Computed values

crystal	space group	method	remark	net spin moment [Bohr magnetons per atom]	observed
tolbachite (copper(II) chloride)	-	vdW-DF3-opt2	in its own antiferromagnetic order	0.0	-
EuZn2P2	P-3m1	RPBE	-	1.4	saturation moment per atom 1.4 μB (trigonal anti-La2O3 (CaAl2Si2) type, single crystal, in a saturating field, magnetisation versus field)
Sr2(VO)3(SeO3)5	Pnma	PBEsol	in its own antiferromagnetic order	0.0	-
L12 trinickel aluminide	-	MS2	-	0.3	saturation moment per atom 0.0575 μB (L12)
Magnéli phase V5O9	P-1	PBE	-	0.5	-
filled skutterudite LaFe4Sb12	-	HSEsol	in its own antiferromagnetic order	0.0	-
MgCr2O4	Cmcm	r2SCAN0	in its own antiferromagnetic order	0.0	-
spinel LiTi2O4	Fd-3m	BLYP	-	0.0	-
CuV2S4	Fd-3m	r2SCAN	-	0.4	-
cerium hexaboride	Pm-3m	r2SCANh	-	0.2	-
cerium(III) oxide	P-3m1	BLYP	-	0.4	-
EuIr2Si2	I4/mmm	PBE+D3	in its own antiferromagnetic order	0.0	-
Sc2Co	I4/mcm	revPBE	-	0.0	-
orthorhombic lanthanum ferrite	-	PBE0	in its own antiferromagnetic order	0.0	saturation moment per atom 0.0088 μB (orthorhombic perovskite, single crystal, in a saturating field, weak ferromagnetic moment of canted antiferromagnet, bulk)
tetragonal CeC2	I4/mmm	HSEsol	in its own antiferromagnetic order	0.0	-
AlB2-type chromium diboride	-	r2SCAN+D4	in its own antiferromagnetic order	0.0	-